Simulation summary

## RbAlPH [P6<sub>3</sub>mc], (0001) plane strained biaxially by +1.5%
HSE06 hybrid DFT results
theoretical E<sub>g</sub>: 3.00 eV

## CaInAlCl<sub>6</sub> [P312]
DFT (PBEsol) results
relative permittivity ε<sub>r</sub> (electronic contribution, averaged over directions): 3.252
long-wavelength refractive index n<sub>∞</sub> averaged over polarisation directions: 1.804
n<sub>e</sub> − n<sub>o</sub>: 0.003

## MgLaRhGe<sub>2</sub> [I-4m2]
DFT-LDA results
atomic volume: 18.8 Å3/atom

## HfSn<sub>2</sub>S<sub>5</sub>Se [Cm]
rVV10 results
theoretical E<sub>g</sub>: 0.25 eV

## HgGaBr<sub>4</sub> [P-1], pressurized to 1.5 GPa
HSE06+D3(BJ) results
theoretical E<sub>g</sub>: 3.37 eV

## ordered Sc<sub>0.2</sub>In<sub>0.8</sub>N [I4/m]
HSE06 hybrid DFT results
lowest ω<sub>opt</sub>(Γ) (< 0 if imaginary): 142.0 1/cm

## BaAgZnGa<sub>2</sub> [I-4m2]
HSE06 hybrid DFT results
B<sub>0</sub>: 50 GPa

## Co<sub>2</sub>ZnSn [Fm-3m], +2.4% (110) biaxial strain, out-of-plane dimension fixed
DFT (PBEsol) results
net magnetization: 0.12 μB per atom

## Cd<sub>2</sub>Zn<sub>2</sub>S<sub>3</sub>Se [Cmm2]
MACE-MPA-0 (machine-learned potential) results
formation energy from the elements: -0.70 eV atom⁻¹

## MgTiPtPd [F-43m]
DFT (PBEsol) results
atomic volume: 15.3 Å3/atom

## KCuCl2 [I-42d], -0.75% biaxial strain in the (001) plane
r2SCAN meta-GGA results
remark: without LO-TO splitting
highest optical phonon frequency at Γ: 266 1/cm

## YHfTiIr<sub>2</sub> [F222]
optB88-vdW results
atomic volume: 20.5 Å3/atom

## ZrCuSn [P6<sub>3</sub>mc], (0001) plane strained biaxially by +1%
HSE06 hybrid DFT results
lowest ω<sub>opt</sub>(Γ) (< 0 if imaginary): 81.46 1/cm

## Ba<sub>3</sub>STe<sub>2</sub> [P-3m1]
GLLB-SC results
conduction-band effective mass: 0.41 m_0

## BaIn<sub>2</sub>P<sub>2</sub> [R-3m]
HSE06 hybrid DFT results
theoretical E<sub>g</sub>: 0.62 eV

## chalcopyrite magnesium silicon phosphide, uniaxial [100] strain of +1%
DFT (PBEsol) results
lowest ω<sub>opt</sub>(Γ) (< 0 if imaginary): 115.1 1/cm
isotropic average of the lattice thermal conductivity tensor at 300 K: 17.33 W/m-K
basal-plane (⊥ c) lattice thermal conductivity at T = 300 K: 18.13 W/m-K
c-axis κ<sub>lat</sub> at 300 K: 15.72 W/m-K
average κ<sub>L</sub> at 300 K (isotopically pure): 17.66 W/m-K

## ordered Cs<sub>1.5</sub>Li<sub>1.5</sub>Bi [R-3m]
MACE-MPA-0 (machine-learned potential) results
lowest ω<sub>opt</sub>(Γ) (< 0 if imaginary): 29.20 1/cm

## CaLa2SnO6 [R3]
MACE-MPA-0 (machine-learned potential) results
Hill-averaged shear modulus G<sub>H</sub>: 50.92 GPa
polycrystalline Young's modulus (Hill): 130.2 GPa
elastic stiffness constant C<sub>11</sub>: 199.6 GPa
elastic stiffness constant C<sub>12</sub>: 95.21 GPa
elastic stiffness constant C<sub>13</sub>: 55.26 GPa
elastic stiffness constant C<sub>33</sub>: 118.3 GPa

## La2Ru4ZnGe3 [P-4m2]
r2SCAN meta-GGA results
atomic volume: 18.6 Å3/atom

## SrTe<sub>2</sub> [C2/c]
PET-MAD-S 1.6 (machine-learned potential) results
atomic volume: 36.6 Å3/atom

## LiLuNiSn [F-43m]
r2SCAN meta-GGA results
atomic volume: 16.5 Å3/atom

## TaVIr<sub>2</sub>O<sub>8</sub> [Immm]
SevenNet-0 (machine-learned potential) results
Hill-averaged shear modulus G<sub>H</sub>: 66.58 GPa
polycrystalline Young's modulus (Hill): 181.1 GPa
Poisson's ratio (Voigt–Reuss–Hill average): 0.360
longitudinal wave speed c<sub>L</sub> in a polycrystal: 5.774 km s⁻¹
speed of sound (shear waves, polycrystal): 2.702 km s⁻¹
Debye temperature derived from elastic moduli: 403.6 K

## Ag4ICl3 [Pm-3m]
DFT-LDA results
theoretical E<sub>g</sub>: 0.32 eV

## Y<sub>3</sub>PdAg<sub>2</sub> [C2/m]
TM results
atomic volume: 22.6 Å3/atom

## NbMo<sub>5</sub>PtCu [Pmm2]
optB88-vdW results
atomic volume: 15.6 Å3/atom

## NbAuAl [I4mm]
DFT (PBEsol) results
atomic volume: 16.3 Å3/atom

## B<sub>3</sub>As<sub>2</sub>Sb [P3m1], -2.25% (10-10) biaxial strain, out-of-plane dimension fixed
TASK results
theoretical E<sub>g</sub> (direct): 1.813 eV

## NaKInGaF<sub>6</sub> [F-43m]
PET-MAD-S 1.6 (machine-learned potential) results
remark: doubtful: the cell and its end members may not have kept one structure
mixing energy relative to NaIn<sub>2</sub>GaF<sub>6</sub> and NaK<sub>2</sub>GaF<sub>6</sub> in the Fm-3m structure: 1.632 meV/atom

## MgWRh2 [P4/mmm], +1.5% biaxial strain in the (100) plane
DFT (PBEsol) results
lowest ω<sub>opt</sub>(Γ) (< 0 if imaginary): 131.0 1/cm

## SnIn2Te4 [R-3m]
DFT-LDA results
atomic volume: 30.0 Å3/atom

## ZrNiAgAl [P-6m2]
HSE06 hybrid DFT results
theoretical E<sub>g</sub>: 0.00 eV

## SnO [P213]
DFT (PBEsol) results
atomic volume: 17.6 Å3/atom
measured: SnO (P4/nmm): volume 17.48 Å³/atom (diffraction)